compound & space group & system & theory & volume [A^3/atom] & lab value \\
\hline
MoFeBa$_2$O$_6$ & P4/mmm & P4/mmm-ordered, unlike-pair fraction 33% & DFT-PBEsol & 13 & MoFeBa2O6 (Fm-3m): volume 13.13 Å³/atom (diffraction) \\
ordered TiSi$_{0.875}$Ge$_{0.125}$ & Fmmm & - & PET-MAD-S 1.6 (machine-learned potential) & 15 & - \\
ScYO$_3$ & R-3c & 1.5 GPa & DFT-r2SCAN & 12 & - \\
Rh$_3$Si$_2$ & P-3m1 & +2% (0001) biaxial strain & LAK & 15 & - \\
CsCl-type PdAl & - & +1.6% [110] uniaxial strain & MEAM (force field) & 13 & - \\
Ga$_2$CdS$_4$ & Fd-3m & - & DFT-PBEsol & 20 & Ga2CdS4 (I-4): volume 22.37 Å³/atom (diffraction) \\
TiRuSr$_2$O$_6$ & P4/mmm & - & DFT-PBE & 12 & - \\
AlTlF$_4$ & P4/mmm & - & PET-OMAD-S (machine-learned potential) & 14 & volume 14.36 Å³/atom (diffraction) \\
Hf$_3$Si$_3$N$_8$ & P-6 & - & DFT-PBEsol & 13 & - \\
Ag$_2$O$_3$ & Fdd2 & +0.8% [001] uniaxial strain & DFT-PBE & 13 & unstrained Ag2O3 (Fdd2): volume 12.36 Å³/atom (diffraction) \\
ReW$_3$S$_8$ & P-6m2 & - & PBE+D3(BJ) & 17 & - \\
ordered AlAs$_{0.25}$Sb$_{0.75}$ & P-43m & - & PET-OMat-S (machine-learned potential) & 28 & - \\
W2MoSi6 & C222 & at 5 GPa & PET-OMat-S+D3(BJ) (machine-learned potential) & 13 & - \\
Al$_2$NbTi$_3$C$_2$ & P-3m1 & P-3m1-ordered, unlike-pair fraction 0% & DFT (LDA) & 13 & - \\
HfNb5N6 & P-6m2 & +1.2% uniaxial strain along [11-20] & DFT-PBEsol & 11 & - \\
ordered In$_{0.2}$Ga$_{0.8}$As & I-4m2 & - & DFT-r2SCAN & 24 & - \\
Sr3MoCrO7 & I4mm & - & PBE+U & 14 & - \\
diamond-cubic Ge & Fd-3m & - & DFT-PBE & 24 & volume 22.64 Å³/atom (298 K, diffraction) \\
AsTaBr$_8$ & P2/m & - & r²SCAN+D3(BJ)-ATM & 30 & - \\
Ge$_2$In$_2$STe$_4$ & Cm & - & PET-OMAD-S (machine-learned potential) & 27 & - \\
rutile-type SiO$_2$ & - & 4 GPa & PBE+D3(BJ) & 8 & SiO2 (P42/mnm) at ambient pressure: volume 7.79 Å³/atom (diffraction) \\
AlGaAsSb & P3m1 & - & PBE+D3(BJ) & 26 & - \\
CoIrSi$_2$ & Pmn2$_1$ & - & DFT (LDA) & 12 & - \\
NiPdSi$_2$ & P2$_1$/m & +1.5% (001) biaxial strain & DFT-PBEsol & 13 & - \\
hcp Li & P63/mmc & - & optB88-vdW & 20 & volume 21.34 Å³/atom (78 K, diffraction) \\
LiNbO3-type ZnGeO$_3$ & - & - & MACE-MPA-0 (machine-learned potential) & 10 & - \\
WZnO$_4$ & F-43m & - & PET-OMAD-S (machine-learned potential) & 26 & WZnO4 (P2/c): volume 11.07 Å³/atom (293 K, diffraction) \\
B20 MnSi & P213 & +1% biaxial strain in the (111) plane & PET-OMat-S (machine-learned potential) & 12 & unstrained MnSi (P213): volume 11.82 Å³/atom (diffraction) \\
Zn$_2$CdMgS$_4$ & P3m1 & - & DFT-PBEsol & 21 & - \\
LiCH3O3 & Pna21 & -0.5% biaxial strain in the (001) plane & MACE-MPA-0+D3(BJ) (machine-learned potential) & 10 & - \\
hexagonal BN & - & +0.75% (0001) biaxial strain & r²SCAN+rVV10 & 9 & unstrained BN (P63/mmc): volume 9.04 Å³/atom (diffraction) \\